DFT (LDA) run on tungsten disulfide, two-dimensional structure, two layers, turned 180°, S over a hollow finished: VBM depth below vacuum = 5.54 eV
DFT (LDA) run on ZrTiMo2N4 (Pmm2, no. 25), 1 + 1 superlattice finished: formation energy per atom = -1.32 eV/atom
DFT (PBEsol) run on InGaPSb (P3m1) finished: formation energy per atom = -0.04 eV/atom
DFT (PBE) run on MnCoPdNi (Pmmm, no. 47) finished: calculated E_gap = 0.00 eV
MACE-MPA-0 (machine-learned potential) run on HfZr2MoC2N2 (Pm, no. 6), 2 + 2 superlattice finished: isotropic shear modulus μ (Hill approximation) = 109.2 GPa, Young's modulus E in the Hill approximation = 284.1 GPa, Poisson's ratio (Voigt–Reuss–Hill average) = 0.300, longitudinal sound speed in the polycrystalline material = 6.686 km s⁻¹, transverse wave speed c_T in a polycrystalline solid = 3.571 km s⁻¹, θ_D^el = 514.0 K
PET-OMat-S (machine-learned potential) run on WGeSi (Cmcm, no. 63) finished: formation energy per atom = -0.10 eV/atom
rev-vdW-DF2 run on In3GaTe2S2 (P3m1, no. 156) (remark: doubtful: the gap is so narrow that the bands may be inverted) finished: electron band mass = 0.25 m_0
DFT (PBEsol) run on MgCdZn2O4 (P3m1, no. 156), 3 + 3 superlattice finished: atomic volume = 12.9 Å3/atom
rev-vdW-DF2 run on HgGeSe2, two-dimensional structure finished: formation energy per atom = 0.05 eV/atom
WC run on Cd2TeSe (P4/mmm, no. 123), 1 + 1 superlattice (remark: doubtful) finished: electronic DOS in a window of about ±0.4 eV centered on the Fermi energy = 0.299 states/eV per atom
DFT (r2SCAN) run on NbWSe2S2 (P3m1), 2 + 2 superlattice (remark: doubtful: it includes the strain energy of another functional's geometry) finished: formation energy per atom = -0.86 eV/atom
DFT (LDA) run on Ga2NP (P3m1, no. 156) finished: electronic DOS in a window of about ±0.4 eV centered on the Fermi energy = 0.079 states/eV per atom
DFT (r2SCAN) run on In2PAs (P-4m2) finished: single-crystal elastic constant C33 = 90.13 GPa, single-crystal elastic constant C44 = 41.73 GPa, Poisson's ratio (Voigt–Reuss–Hill average) = 0.285, Vickers hardness (empirical model) = 4.756 GPa, longitudinal sound speed in the polycrystalline material = 4.517 km s⁻¹, transverse wave speed c_T in a polycrystalline solid = 2.475 km s⁻¹
vdW-DF-C09 run on Pt3Sb (I4/mmm, no. 139) finished: electronic DOS in a window of about ±0.4 eV centered on the Fermi energy = 0.336 states/eV per atom
DFT (PBEsol) run on InGaNAs (Pmm2, no. 25) finished: lattice parameter along the a axis = 3.533 angstrom, b = 3.856 angstrom, c = 5.460 angstrom, ρ_calc = 6.106 g/cm^3, mean distance to the closest neighbouring atom = 2.174 angstrom, In–neighbour distance averaged over the 2 closest atoms = 2.224 angstrom
PET-OMAD-S (machine-learned potential) run on HgZnSiSe2S2 (C2), 1 + 1 superlattice finished: isotropic shear modulus μ (Hill approximation) = 20.69 GPa, Young's modulus E in the Hill approximation = 52.94 GPa, max. Γ phonon freq. (computed cell) = 465.4 cm⁻¹, Poisson's ratio (Voigt–Reuss–Hill average) = 0.279, longitudinal sound speed in the polycrystalline material = 3.532 km s⁻¹, transverse wave speed c_T in a polycrystalline solid = 1.955 km s⁻¹
DFT (PBE) run on ZrTi (P-6m2), 1 + 1 superlattice finished: atomic volume = 20.5 Å3/atom
DFT (PBE) run on CuAu-ordered GaInSb2 finished: formation energy per atom = -0.13 eV/atom
DFT (PBE) run on silver (Fm-3m, no. 225) finished: atomic volume = 17.8 Å3/atom; vs observed: volume = 17.06 Å³/atom (diffraction)
DFT (r2SCAN) run on Ag2AlInTe4 (P222_1, no. 17), 2 + 2 superlattice finished: electron band mass = 0.11 m_0
HSEsol run on Sr2MnWO6 (Fm-3m, no. 225) (remark: doubtful: the step to a band edge, which was taken from another method's bands, may not hold here) finished: calculated E_gap = 0.32 eV
DFT (PBEsol) run on CdO (Fm-3m) (remark: doubtful: the average over energy may be far from the value at the Fermi level itself, and can even change the other way) finished: electronic DOS in a window of about ±0.4 eV centered on the Fermi energy = 0.046 states/eV per atom
DFT (PBEsol) run on Zn4Se2TeS (Pm), 1 + 1 superlattice finished: Te–neighbour distance averaged over the 4 closest atoms = 2.574 angstrom, S–neighbour distance averaged over the 4 closest atoms = 2.359 angstrom
vdW-DF run on SnGeSi4 (I-4m2, no. 119), 1 + 1 superlattice finished: B_0 = 61 GPa
DFT (PBE) run on MgSnO3 (Cm) (remark: doubtful: it includes the strain energy of another functional's geometry) finished: formation energy per atom = -1.93 eV/atom
DFT (PBE) run on Ga3AsSb2 (P3m1, no. 156) (remark: doubtful) finished: electronic DOS in a window of about ±0.4 eV centered on the Fermi energy = 0.055 states/eV per atom
DFT (LDA) run on GeSb2Se4, two-dimensional structure (remark: doubtful) finished: VBM depth below vacuum = 4.92 eV
EAM (force field) run on Co2PtCu (P2/m) finished: atomic volume = 11.9 Å3/atom
DFT (r2SCAN) run on BaSrHf2O6 (Fm-3m) finished: electron band mass = 0.48 m_0
DFT (PBE) run on LaYH2O4 (P-1, no. 2), 2 + 2 superlattice finished: atomic volume = 12.5 Å3/atom
rev-vdW-DF2 run on SnGe3S2Se2 (Pm, no. 6) finished: directionally averaged hole effective mass (harmonic mean) = 0.404 m_0
DFT (PBE) run on FeCoPdNi (Pmmm) (remark: doubtful: it includes the strain energy of another functional's geometry) finished: formation energy per atom = -0.01 eV/atom